Simulation summary

We ran PBEsol on SrBiO2I [Cmcm] (-1% isotropic strain within the (010) plane) and found that its unit-cell parameter a is 5.800 Å, its lattice parameter b is 13.54 Å, its unit-cell edge length c is 5.685 Å, its ρ_calc is 6.777 g/cc, its average nearest-neighbor distance is 2.521 Å and its shortest I–X distance (X in the first shell) is 3.497 Å. In the lab, SrBiO2I (Cmcm) shows a = 5.872, b = 13.534, c = 5.736 Å (diffraction, on the paper's own axes).
When NaScTe2 [I4/mcm] is calculated with PBEsol (remark: doubtful: the cell is unstable against strain in DFT), the single-crystal elastic constant C11 is 19.70 GPa, the single-crystal elastic constant C12 is 25.60 GPa, the single-crystal elastic constant C13 is 9.42 GPa, the single-crystal elastic constant C33 is 77.78 GPa and the single-crystal elastic constant C44 is -7.00 GPa.
When WNbCN [Pmm2] is calculated with PBE (remark: doubtful: it includes the strain energy of another functional's geometry), the formation energy per atom is -0.58 eV atom⁻¹.
We ran HSE06+D3(BJ) on a free-standing 2D crystal of LiCuBr2 (uniaxial strain of +0.5% in the sheet plane, transverse to the shortest primitive vector) and found that its calculated VBM–CBM gap is 4.05 eV.
When SnMoS4 [P2/m] is calculated with rev-vdW-DF2, the mean atomic volume is 20.6 Å^3/atom.
We ran HSE06@PBE on AlBN2 [P3m1] (-1.5% isotropic strain within the (0001) plane) and found that its calculated VBM–CBM gap is 5.07 eV.
We ran LDA on Ag3Cu2NiSb2 [Amm2] and found that its calculated VBM–CBM gap is 0.00 eV.
We ran SCAN on Pd2As [Cmc21] (+1.5% isotropic strain within the (001) plane) and found that its density of electronic states g(E) within roughly 0.4 eV on either side of the Fermi level is 0.362 states/eV per atom.